First-principles data

* Ca₅MgSe₆ (P6̄2m, no. 189): r2SCAN volume 30.7 Å³/atom
* La₂FeAlSe₆ (Fm3̄m, no. 225): PBEsol (remark: doubtful) net magnetic moment 0.24 μB/atom
* Ti₅Ge₃C (P6₃/mcm, no. 193): N12 density of states within about 0.4 eV of the Fermi level 0.615 states/eV per atom
* VSn₂ (P6₂22, no. 180): SevenNet-l3i5 (machine-learned potential) volume 20.7 Å³/atom; vs experimental value: VSn2 (Fddd): volume = 20.24 Å³/atom (diffraction)